Computed values

[r2SCAN meta-GGA] FePd₈ (2 1 1) surface (I4/mmm): surface energy σ = 1.79 J m-2
[r2SCAN meta-GGA] Zr₂PTe (R3m): rigidity modulus = 62 GPa, Young's modulus (Y) = 156 GPa
[r2SCAN meta-GGA] Hf3ZrC2 (R-3m): V/N = 16.6 Å^3/atom
[r2SCAN meta-GGA] MgZnSiTe4 (I-4), (101) surface (remark: may be polar): surface energy σ = 0.44 J m-2
[r2SCAN+rVV10] Cu₂CdSiTe₂S₂ (Fmm2): ΔHf = -0.37 eV per atom
[r2SCAN with the gap of HSE06, with independent particles] Ac₆OsO₁₂ (R3̄): optical constant k of the film at 248 nm = 0.33, index of refraction of the film at 248 nm = 1.84
[r2SCAN+rVV10] NbI₄ (1 3 0) surface (Cmc2₁): surface energy σ = 0.26 J m-2
[r2SCAN meta-GGA] columbite-type ZnV₂O₆: calculated electronic band gap = 2.45 eV; vs observed: ZnV2O6 (C2/m): band gap 2.09 eV (powder, diffuse reflectance)
[r2SCAN+rVV10] Cu₂CdSiTe₂Se₂ (C2): ΔHf = -0.32 eV per atom
[r2SCAN with the coupling to phonons] BaNiGe (Pnma): γ (r2SCAN, with SOC correction if any) = 8.11 mJ/(mol K²)
[r2SCAN meta-GGA] LaZnSn (P6₃/mmc): V/N = 26.3 Å^3/atom
[rev-vdW-DF2] Ho₂Hg (Pnma): ρ = 11.13 g/cm³, E_hull (compound itself excluded from the hull) = -43 meV atom⁻¹, electronic density of states at the Fermi level N(EF) = 0.38 per eV per atom
[r2SCAN meta-GGA] BaBiBS₄ (0 0 1) surface (C2/m): surface energy σ = 0.16 J m-2
[r2SCAN meta-GGA] monoclinic Cu₂GeS₃: V/N = 18.3 Å^3/atom
[r2SCAN+rVV10] Chevrel-phase Mo₃Te₄: ρλ figure of merit = 81.1 10⁻¹⁶ Ω m², resistivity–mean free path product along the most favorable axis = 69.8 10⁻¹⁶ Ω m², resistivity × electron MFP, worst axis = 119.9 10⁻¹⁶ Ω m², majority-minus-minority spin polarisation of the current = 0.00 %
[r2SCAN meta-GGA] Y₂Rh₃Ga₉ (0 0 1) surface (Cmcm): surface energy σ = 1.39 J m-2
[r2SCAN meta-GGA] ZrNbO₄ (C2/m): rigidity modulus = 50 GPa, Young's modulus (Y) = 137 GPa
[r2SCAN+rVV10] Sc₃SiTe₂ (Immm): ρ = 4.89 g/cm³, E_hull (compound itself excluded from the hull) = 21 meV atom⁻¹, cohesion energy = 4.94 eV per atom, electronic density of states at the Fermi level N(EF) = 0.40 per eV per atom
[r2SCAN meta-GGA] Ba₄InBi₄ (1 1 0) surface (P4₂/nmc): vacuum work function = 3.59 eV
[r2SCAN meta-GGA] Bi₄MgO₉ (P2/c): net magnetization = 0.00 μB per atom
[r2SCAN+rVV10] SbTe₅ (0 0 1) surface (P2/m): vacuum work function = 4.76 eV
[r2SCAN meta-GGA] Y₂CuSn₆ (1 3 1) surface (Cmmm): vacuum work function = 4.02 eV
[r2SCAN meta-GGA] Na₂CN₂ (C2/m): ΔHf = -0.58 eV per atom
[optB86b-vdW] SrMg₂N₂ (P3̄m1): V/N = 14.4 Å^3/atom